crystal; space group; case; theory; calculated band gap [eV]; measured
Mg2MnI6; P-31m; two-dimensional crystal, 2-layer; PBEsol+DMFT; 4.0; -
Cs4CaF5; I4/m; -; HSEsol; 0.0; -
Gd2Co2BC3; P1; -; DFT-PBEsol; 0.0; -
(001) MgNiO3 surface; Pnma; film thickness 7.3 Å; DFT (LDA); 0.0; -
HfSn2S2Se4; C2/m; two-dimensional crystal, 1 monolayer; HISS+SOC; 1.4; -
(11-20) HfZr2SiC4 surface; P3m1; film thickness 6.9 Å; hybrid DFT (HSE06); 1.2; -
(11-20) AuInBi surface; P3m1; film thickness 7.0 Å; WC; 0.0; -
Pd2CuSn4; R-3m; -; vdW-DF3-opt1; 0.0; -
NbS2Br2; C2/m; two-dimensional crystal, 2-layer; DFT (LDA); 1.5; -
Bi3SbGa2Te9; Cm; two-dimensional crystal, 2-layer; hybrid DFT (HSE06); 0.6; -
(11-20) Sc2ZrN2 surface; R-3m; film thickness 9.6 Å; DFT-PBEsol; 0.0; -
(100) beta-AgAlO2 surface; -; film thickness 10.7 Å; r2SCAN+D3(BJ)-ATM; 0.9; bulk AgAlO2 (Pna21): band gap 2.83 eV
Na2HfI6; R-3; two-dimensional crystal, 1 monolayer; r2SCAN+D3(BJ); 2.8; -
Hf2VC3; I4/mmm; -; rev-vdW-DF2; 0.0; -
γ-SrRh2As2; -; -; hybrid DFT (HSE06); 0.0; -
(110) HfZrRuCo surface; F-43m; film thickness 9.0 Å; DFT (r2SCAN); 0.0; -
(110) Ta8Nb3 surface; C2/m; film thickness 8.9 Å; HISS; 0.0; -
OsOF3; Cmcm; two-dimensional crystal, 1 monolayer; HSE06+D3(BJ); 0.0; -
(110) RuCo4Ni surface; Amm2; film thickness 6.4 Å; DFT-PBEsol; 0.0; -
CsAlTe2; C2/c; -; hybrid DFT (HSE06); 2.8; -
MnP-type NiSi; Pnma; (001) surface, 11.0 Å film; DFT (r2SCAN); 0.0; bulk NiSi (Pnma): band gap 0 eV (a metal, no gap)
(100) LaFeSi2 surface; Cmcm; film thickness 6.2 Å; hybrid DFT (HSE06); 0.0; -
Rb2NaIrBr6; C2/m; -; optB86b-vdW; 1.7; -
BaAgF6; C2/m; -; DFT-PBEsol; 0.0; -